[PBEsol+SOC] WSSe, 2D slab, in-plane strain: +0.8%, biaxial: directionally averaged hole effective mass (harmonic mean) = 0.365 m₀, E_strained − E_unstrained = 1.823 meV per atom, mean normal membrane stress (tension positive) = 1.291 N/m
[SevenNet-l3i5+D3(BJ) (machine-learned potential)] YAlN2 (P-6m2): volume = 13.9 Å3/atom
[PBE] TaWMoRu (F-43m): E_form = -0.10 eV/atom
[PBEsol] PtGe2 (platinum digermanide) (Pnnm), +2% biaxial strain parallel to (001): volume = 17.7 Å3/atom; vs experiment: unstrained PtGe2 (Pnnm): volume 17.39 Å³/atom (diffraction)
[MS2] ordered Sn0.25Si0.25Ge0.5 (P3m1): computed band gap = 0.00 eV
[AM05] P4As (I4/mmm): volume = 17.3 Å3/atom
[r²SCAN] cubic PbVO3: net magnetic moment μ = 0.20 μ_B/atom
[SevenNet-l3i5 (machine-learned potential)] SrCd2CO (P3m1) (remark: without LO-TO splitting): highest phonon wavenumber at q = 0 (without LO–TO splitting) = 410 cm⁻¹
[SevenNet-l3i5 (machine-learned potential)] In2GaPAs2 (P3m1), [0001] axis strained uniaxially by +3%: E_strained − E_unstrained = 6.284 meV per atom, uniaxial stress σ (positive in tension) = 2.523 GPa
[PBEsol] Ta3SnSe6 (P63/mcm): E_form = -0.79 eV/atom
[MEAM (force field)] L10 iron palladium: volume = 13.7 Å3/atom
[r²SCAN+rVV10] ordered Ge0.1Si0.9 (R3m), -1.5% biaxial strain parallel to (0001): computed lowest direct bandgap = 1.865 eV